Simulation summary

Within HISS, 3R-copper(I) aluminate ((10-10)-plane biaxial strain: +1%) is found to have a calculated bandgap energy of 4.3 eV. Within DFT-PBEsol, BaPb3S4 (space group Cmmm) (+0.8% uniaxial strain along [010]) is found to have a lowest optical phonon frequency at Γ (imaginary shown as negative) of -58.04 cm⁻¹. MoTi₂Si (space group No. 40) was studied in DFT-HSE06, where its D(E) averaged from about 0.2 eV below to about 0.2 eV above EF equals 0.730 states/eV per atom. Within PET-MAD-S 1.6 (machine-learned potential), In3AlPAs3 (space group Pmm2) (at 4 GPa) is found to have a lowest optical phonon frequency at Γ (imaginary shown as negative) of 45.39 cm⁻¹. Within DFT-HSE06, NiTaZrSi₃ (space group No. 38) is found to have an atomic volume of 15 Å3/atom. HgHf₅ (space group No. 123) was studied in DFT-r2SCAN, where its atomic volume equals 22 Å3/atom. Within r2SCAN+D3(BJ), Sn₅GeAs₆ (space group No. 8) is found to have a hole effective mass (harmonic mean over directions) of 0.285 m0, a frequency of the highest optical mode at Γ in the computed cell of 261.5 cm⁻¹ and a mixing energy relative to GeAs and SnAs in the C2/m structure of 8.385 meV atom⁻¹. Within SevenNet-l3i5 (machine-learned potential), AlZnRhIr (space group No. 216) ((110)-plane biaxial strain: -2.4%) is found to have a lowest optical phonon frequency at Γ (imaginary shown as negative) of 150.7 cm⁻¹. In the lab, unstrained CuGeO3 (orthorhombic, non-dimerized, Pmma) shows a highest zone-centre phonon of 890.9 cm⁻¹ (single crystal, inelastic neutron scattering). Within HSE06+D3(BJ), orthorhombic copper metagermanate (ε = -1.5% along [010], all other strain components zero) (remark: not the ground state; without LO-TO splitting) is found to have a highest optical phonon frequency at Γ of 905 cm⁻¹. Within PET-MAD-S 1.6 (machine-learned potential), ordered W₀.₆₂₅Mo₀.₃₇₅ (space group No. 115) is found to have a C44 of 68.76 GPa, a Voigt-Reuss-Hill Poisson ratio ν_VRH of 0.323, a polycrystalline P-wave velocity of 4.731 km s⁻¹, a vt (polycrystal) of 2.417 km s⁻¹ and a ΘD (elastic) of 319.6 K. In the lab, unstrained SnS (orthorhombic, Pnma) shows a smallest direct gap of 1.3 eV (approximate). α-SnS (space group Pnma) (+2% biaxial strain in the (100) plane, other dimensions held) was studied in DFT-HSE06, where its calculated minimum direct band gap equals 1.934 eV. Within DFT-r2SCAN, ordered K₀.₅Na₀.₅MgAs (space group No. 99) is found to have an atomic volume of 25 Å3/atom.